HfRuTi$_2$N$_2$ [Pm]
functional: PBEsol
longitudinal speed of sound in a polycrystal: 6.319 km/s
transverse speed of sound in a polycrystal: 3.390 km/s
elastic Debye temperature: 487.9 K

Co2Al2Ge [P-3m1]
functional: LDA
density of states within about 0.2 eV of the Fermi level: 0.626 states/eV per atom

Zr3PdPt2Zn3In3 [Imm2]
functional: HSE06
density of states within about 0.4 eV of the Fermi level: 0.308 states/eV per atom

AlBAs2 [P-4m2]
functional: LDA
volume: 17.6 Å³/atom

AlGa$_3$Te$_6$ [P1]
functional: r2SCAN
lowest optical phonon at the zone centre (negative if imaginary): 40.06 cm⁻¹

Ag$_2$GaAlSe$_4$ [I$\bar{4}$2m]
functional: r2SCAN
calculated smallest direct gap: 0.782 eV

WAlS4 [C2/m]
functional: optB88-vdW
density of states within about 0.4 eV of the Fermi level: 0.181 states/eV per atom

Y$_2$Hf$_2$GeSi [P4mm], at the lattice parameters of Y$_2$Ti$_2$GeSi
functional: PBEsol
resistivity from phonons at 300 K (in the basal plane): 42.36 μΩ cm
resistivity from phonons at 300 K (along c): 125.8 μΩ cm
electron-phonon coupling constant λ: 0.569
electrons' mean free path at 300 K: 3.080 nm

ordered In0.2Ga0.2Al0.6As [Imm2]
functional: BEEF-vdW
calculated smallest direct gap: 0.716 eV

TaNi$_5$ [Cmmm]
functional: r²SCAN+rVV10
volume: 11.4 Å³/atom

NbSi$_3$C$_4$ [R3m]
functional: OFR2
energy of formation: -0.09 eV/atom

K$_5$H$_3$F$_2$ [C2/m]
functional: PBEsol
bulk modulus: 20 GPa

Mg$_3$Hf$_3$NiPd$_5$ [Cmm2]
functional: HSE12s
volume: 17.2 Å³/atom

tungsten
functional: TM
density of states within about 0.2 eV of the Fermi level: 0.424 states/eV per atom
mean Fermi velocity: 8.098 10⁵ m/s
Drude plasma energy (mean over directions): 7.335 eV
resistivity times mean free path, ρλ (mean over directions): 8.934 10⁻¹⁶ Ω m²
experiment: plasma energy 6.41 eV (Drude fit by eye to infrared optical constants); W (Im-3m): product of resistivity and mean free path 10.1 10⁻¹⁶ Ω m² (film, by Fuchs' model, Fuchs-Sondheimer fit of resistivity against thickness)

PbB2ZrS3O3 [P1]
functional: SevenNet-l3i5 (machine-learned potential)
bulk modulus: 30 GPa

lutetium niobate [P2/c]
functional: MS-B86bl
remark: doubtful: it includes the strain energy of another functional's geometry
energy of formation: -3.03 eV/atom

half-Heusler TiPtGe [F$\bar{4}$3m], (001) biaxial strain, ε = -0.8%
functional: PBEsol
volume: 17.1 Å³/atom

Mg$_2$Zn$_3$Se$_5$ [I4/mmm]
functional: r2SCAN
volume: 19.5 Å³/atom

wurtzite BeSe [P63mc]
functional: r2SCAN
highest zone-centre vibration of the computed cell: 563.2 cm⁻¹

AsSBr [P$\bar{1}$], pressurized to 6 GPa
functional: rVV10
lattice constant a: 3.637 Å
lattice constant b: 6.311 Å
lattice constant c: 6.738 Å
density: 4.655 g/cm³
mean distance to the nearest neighbour: 2.572 Å
shortest distance from As to its first shell of neighbours: 2.445 Å

CsNaLi2Se2 [P4mm]
functional: PBEsol
volume: 25.8 Å³/atom

Sc$_6$Co$_3$NiZn$_2$ [I4mm]
functional: N12
net moment: 0.05 μB/atom

aluminium sulfide [Pbcn]
functional: MACE-MPA-0 (machine-learned potential)
volume: 17.2 Å³/atom

SnO [Pca21]
functional: rVV10
volume: 20.2 Å³/atom
experiment: SnO (P4/nmm): volume 18.13 Å³/atom (296 K, diffraction)

Rb$_2$Li$_2$CaZnSe$_4$ [C222], [010], [001] shear strain component = +3.38%
functional: r2SCAN
remark: without LO-TO splitting
top optical phonon: 400 cm-1

Al$_2$CS [P$\bar{4}$m2]
functional: HSE06
calculated smallest direct gap: 2.306 eV

Zn3In2O6 [R3m]
functional: HSE06
calculated band gap: 2.23 eV
experiment: Zn3In2O6 (lamellar, wurtzite-type ZnO slabs interspersed with InO3 lamella, R-3m): band gap 2.6 eV

tetragonal yttrium dicarbide [I4/mmm], (001) biaxial strain, ε = +1%
functional: rSCAN
calculated band gap: 0.00 eV
experiment: unstrained YC2 (CaC2 type (C11a), body-centred tetragonal, I4/mmm): band gap 0 eV (a metal, no gap)

MoNiAl [P$\bar{6}$m2]
functional: LDA
remark: doubtful
net moment: 0.00 μB/atom

CsNaGe$_2$H$_6$ [Pm]
functional: PBEsol
shear modulus (Hill average): 4.93 GPa
Young's modulus (Hill average): 12.22 GPa
Poisson's ratio (Hill average): 0.240
longitudinal speed of sound in a polycrystal: 2.281 km/s
transverse speed of sound in a polycrystal: 1.335 km/s

sodium metaborate [I$\bar{4}$2d]
functional: LDA
volume: 8.2 Å³/atom
experiment: NaBO2 (R-3c): volume 11.08 Å³/atom (diffraction)

MgZnHg$_2$S$_4$ [I$\bar{4}$2m], at the lattice parameters of MgCdHg$_2$S$_4$
functional: r2SCAN
lowest optical phonon at the zone centre (negative if imaginary): 33.58 cm⁻¹